Benchmark for BaSnSi3O9 (P-6c2)

Volume. Measurements give 13.77 Å³/atom (diffraction). Calculations give 13.86 Å³/atom with r2SCANh, 13.95 Å³/atom with DFT-HSE06, 13.54 Å³/atom with DFT (LDA) and 13.95 Å³/atom with DFT-r2SCAN.